Computed values

| compound | space group | system | theory | result | measured |
|---|---|---|---|---|---|
| MnP-type PtSi | - | - | revPBE+D3 | formation energy per atom -0.75 eV per atom | formation enthalpy = -0.62 eV/atom (298.15 K) |
| orthorhombic Ruddlesden–Popper La4Ni3O10 | Cmce, orthorhombic | - | HSE06 | net magnetization 0.24 μ_B/atom | - |
| K3NaSn3Se8 | P4/nbm | - | HSEsol | formation energy per atom -0.87 eV per atom | - |
| L12 Mn3Ir | - | - | r²SCAN | atomic volume 13.9 A^3/atom | - |
| periclase (MgO) | - | - | HSEsol | static dielectric constant ε0 9.6 | static permittivity = 10 (NaCl type, at 1 MHz) |
| chalcopyrite ZnSiP2 | I-42d, tetragonal | - | LDA | compression modulus 98 GPa | bulk modulus = 97.5 GPa (powder) |
| AlB2-type MgB2 | - | - | B3LYP | elastic stiffness constant C33 292 GPa; elastic stiffness constant C44 65.4 GPa; elastic stiffness constant C66 190 GPa | - |
| BaZnP2O7 | P-1, triclinic | - | r2SCANh | cell parameter a 5.302 Å; unit cell dimension b 7.351 Å; lattice parameter c 7.581 Å; angle between the b and c axes 102.58 °; unit cell parameter beta 92.50 °; γ 94.16 ° | - |
| 1T-GeI2 | - | using the r2SCAN-rVV10 relaxed structure | r2SCANh | theoretical smallest direct band-gap energy Eg,dir 2.71 eV | band gap = 2.59 eV (optical measurement) |
| BaMn2P2 | I4/mmm | - | r2SCAN+rVV10 | cell parameter a 4.015 Å; lattice parameter c 12.978 Å | a = 4.038, c = 13.065 Å (ThCr2Si2-type tetragonal, 300 K, powder XRD) |
| B2 CuZn | - | - | r²SCAN | atomic volume 12.4 A^3/atom | volume = 12.77 Å³/atom (diffraction) |
| Mn3O4 | I41/amd, tetragonal | - | r²SCAN | elastic stiffness constant C66 25.4 GPa | - |
| cubic BaZrO3 | Pm-3m | - | PET-OMATPES (a learned potential that was trained on r2SCAN), at its own relaxed structure and not DFT's | formation energy per atom -3.62 eV per atom | formation enthalpy = -1769 kJ/mol (cubic, 298 K) |
| ErSi | Cmcm, orthorhombic | - | vdW-DF2 | formation energy per atom -0.59 eV per atom | - |
| LiZnP | F-43m | on the r2SCAN structure | G₀W₀@r2SCAN, plus r2SCAN's shift by spin-orbit coupling | theoretical band gap 2.07 eV | band gap = 2.04 eV (direct) |
| Ba3Dy2P4S16 | Pbcn, orthorhombic | - | rVV10 | atomic volume 25.1 A^3/atom | volume = 24.72 Å³/atom (293 K, diffraction) |